Simulation summary

| crystal | space group | system | functional | remark | ω_max(Γ) [cm⁻¹] | experimental value |
|---|---|---|---|---|---|---|
| SrAs₂O₆ | P3̄1m, trigonal | - | PET-OMAD-S (machine-learned potential) | without LO-TO splitting | 720 | - |
| CsCl-type YZn | - | [001] axis strained uniaxially by +1.5% | PBEsol | without LO-TO splitting | 147 | - |
| KF (potassium fluoride) | Fm3̄m, cubic | - | PBE | without LO-TO splitting | 165 | highest zone-centre phonon 185.8 cm⁻¹ |
| TaNbC₂ (tantalum niobium carbide) | P4/mmm, tetragonal | - | PBE | without LO-TO splitting | 606 | - |